Calculations on holes in ZnSb2F8 (C2/m, monoclinic) with r2SCAN+SOC yield a Seebeck coefficient at 900 K (doping 1e+18 per cm³) of 806 μV/K, a Seebeck coefficient at 900 K (doping 1e+19 per cm³) of 607 μV/K, a Seebeck coefficient at 900 K (doping 1e+20 per cm³) of 409 μV/K and a Seebeck coefficient at 900 K (doping 1e+21 per cm³) of 209 μV/K. Calculations on electrons in Sr2ZnSi2O7 (P-421m) with HSE06+SOC yield a Seebeck coefficient at 900 K (doping 1e+18 per cm³) of -532 μV/K, a Seebeck coefficient at 900 K (doping 1e+19 per cm³) of -336 μV/K and a Seebeck coefficient at 900 K (doping 1e+20 per cm³) of -155 μV/K. With r2SCAN+SOC, we obtain for electrons in D024 Pt3Hf (P63/mmc, hexagonal) (remark: The undoped crystal's own electrons and holes change the coefficient by 10 μV/K or more up to 10²¹ per cm³ at 300 K, up to 10²¹ at 600 K and up to 10²¹ at 900 K, and the second set's often at heavier doping and lower temperature too. Those values hang on the overlap, and on giving electrons and holes the same relaxation time. HSE06 gives these bands no gap) a highest power factor over relaxation time (300 K) of 0.46 ×10¹⁰ W/(m K² s), a highest power factor over relaxation time (600 K) of 1.4 ×10¹⁰ W/(m K² s) and a highest power factor over relaxation time (900 K) of 1.8 ×10¹⁰ W/(m K² s). Calculations on Ag2Ga2Te3S (C2) with DFT (r2SCAN) yield a powder d of 83.5 pm/V, a largest d with pump and harmonic polarised alike of 116 pm/V and a Miller ratio of 0.164 pm/V. Calculations on electrons in alpha-tellurium dioxide with r2SCAN+SOC yield a Seebeck coefficient at 600 K (doping 1e+18 per cm³) of -738 μV/K, a Seebeck coefficient at 600 K (doping 1e+19 per cm³) of -540 μV/K, a Seebeck coefficient at 600 K (doping 1e+20 per cm³) of -343 μV/K and a Seebeck coefficient at 600 K (doping 1e+21 per cm³) of -153 μV/K. With HSE06+SOC, we obtain for electrons in NaSb (P21/c) a Seebeck coefficient at 300 K (doping 1e+18 per cm³) of -414 μV/K, a Seebeck coefficient at 300 K (doping 1e+19 per cm³) of -225 μV/K, a Seebeck coefficient at 300 K (doping 1e+20 per cm³) of -88 μV/K and a Seebeck coefficient at 300 K (doping 1e+21 per cm³) of -36 μV/K. With HSE06+SOC, we obtain for holes in potassium amidozincate (K2Zn(NH2)4) (P-1, triclinic) a Seebeck coefficient at 900 K (doping 1e+18 per cm³) of 756 μV/K, a Seebeck coefficient at 900 K (doping 1e+19 per cm³) of 558 μV/K, a Seebeck coefficient at 900 K (doping 1e+20 per cm³) of 360 μV/K and a Seebeck coefficient at 900 K (doping 1e+21 per cm³) of 166 μV/K. Calculations on SnCrGeO6 (P42nm, tetragonal) with r2SCAN+U and HSE06 yield a strongest infrared line of 457 cm-1, a strongest infrared line's intensity of 3250 km/mol, a total infrared intensity of 11349 km/mol and a highest polar longitudinal frequency of 810 cm-1. With r2SCAN+U and HSE06, we obtain for MoV2CrO6 (R3, rhombohedral) a static permittivity of 14.0. With DFT (r2SCAN), we obtain for BaNdCuO5B (P4bm, tetragonal) (temperature: 600 K) a frequency below which heat is carried (50%) of 58 cm-1 and a frequency below which heat is carried (90%) of 347 cm-1. With HSE06+SOC, we obtain for electrons in CdBa2As2 (Cmc21, orthorhombic) a Seebeck coefficient at 300 K (doping 1e+18 per cm³) of -270 μV/K, a Seebeck coefficient at 300 K (doping 1e+19 per cm³) of -106 μV/K and a Seebeck coefficient at 300 K (doping 1e+20 per cm³) of -36 μV/K. Calculations on BaCo2P2O8 (R-3, rhombohedral) (temperature: 600 K) with r2SCAN+U yield a frequency below which heat is carried in 100 nm grains (50%) of 84 cm-1 and a frequency below which heat is carried in 100 nm grains (90%) of 346 cm-1. Calculations on V4O3F9 (C2, monoclinic) with hybrid DFT (HSE06) yield an electronic permittivity of 3.82, a refractive index of 1.95, a birefringence of 0.479, a reflectance below the gap of 0.104 and an electronic polarisability of 23.0 Å³ per formula unit. With r2SCAN and r2SCAN+rVV10, we obtain for cadmium telluromolybdate (CdMoTeO6) (P-421m, tetragonal) (remark: signs depend on the cell's orientation) an ions' part of the Pockels coefficient (r41) of -3.55 pm/V and an ions' part of the Pockels coefficient (r63) of -1.13 pm/V. With DFT (r2SCAN), we obtain for ZnV2O6 (Pbcn) (at 300 K) a cubic forces at classical thermal displacements percent of harmonic of 15, a four phonon percent of heat carrying phonons scattering of 9 and a tunnelling percent of conductivity of 23. With r2SCAN+SOC, we obtain for holes in In8PtO8 (Fm-3m, cubic) (remark: The undoped crystal's own electrons and holes change the coefficient by 10 μV/K or more up to 10¹⁸ per cm³ at 900 K, and the second set's often at heavier doping and lower temperature too. Those values hang on the gap, and on giving electrons and holes the same relaxation time. r2SCAN usually makes a gap too narrow. HSE06 gives these bands a gap of 1.66 eV) a Seebeck coefficient at 900 K (doping 1e+18 per cm³) of 214 μV/K, a Seebeck coefficient at 900 K (doping 1e+19 per cm³) of 601 μV/K, a Seebeck coefficient at 900 K (doping 1e+20 per cm³) of 412 μV/K and a Seebeck coefficient at 900 K (doping 1e+21 per cm³) of 210 μV/K. With DFT (r2SCAN), we obtain for monoclinic copper germanium sulfide an isochoric specific heat at 298 K of 0.457 J/(g K). With r2SCAN+SOC, we obtain for electrons in SrO3 (Aea2) a Seebeck coefficient at 900 K (doping 1e+18 per cm³) of -698 μV/K, a Seebeck coefficient at 900 K (doping 1e+19 per cm³) of -500 μV/K, a Seebeck coefficient at 900 K (doping 1e+20 per cm³) of -307 μV/K and a Seebeck coefficient at 900 K (doping 1e+21 per cm³) of -151 μV/K. Calculations on AlCd2AgSe4 (I-42m, tetragonal) with r2SCAN+rVV10 and r2SCAN yield a mean electronic permittivity of 6.30. With HSE06+SOC, we obtain for TiBe (Pm-3m) a undoped Seebeck coefficient with scattering by density of states (300 K) of 2 μV/K, a undoped Seebeck coefficient with scattering by density of states (600 K) of 2 μV/K and a undoped Seebeck coefficient with scattering by density of states (900 K) of 4 μV/K. Calculations on AlCdIO6 (P-31c, trigonal) with DFT (r2SCAN) (remark: without LO-TO splitting) yield a top optical phonon of 786 cm⁻¹. With r2SCAN+SOC, we obtain for CaPo (Fm-3m) (remark: The undoped crystal's own electrons and holes change the coefficient by 10 μV/K or more up to 10¹⁸ per cm³ at 900 K, and the second set's often at heavier doping and lower temperature too. Those values hang on the gap, and on giving electrons and holes the same relaxation time. r2SCAN usually makes a gap too narrow. HSE06 gives these bands a gap of 1.21 eV) a undoped carriers of each sign (600 K) of 3.6e+15 per cm³ and a undoped carriers of each sign (900 K) of 1.6e+17 per cm³. In experiments on RhGe (P213), the resistivity is 150 μΩ cm (300 K). With DFT (r2SCAN), we obtain for rhodium germanide (RhGe) (Pnma, orthorhombic) a resistivity at 300 K (a) of 110 μΩ cm, a resistivity at 300 K (b) of 21 μΩ cm and a resistivity at 300 K (c) of 62 μΩ cm. With DFT (r2SCAN), we obtain for Pt5Pa (F-43m, cubic) a mean phonon frequency (Pa) of 88 cm-1 and a mean phonon frequency (Pt) of 112 cm-1.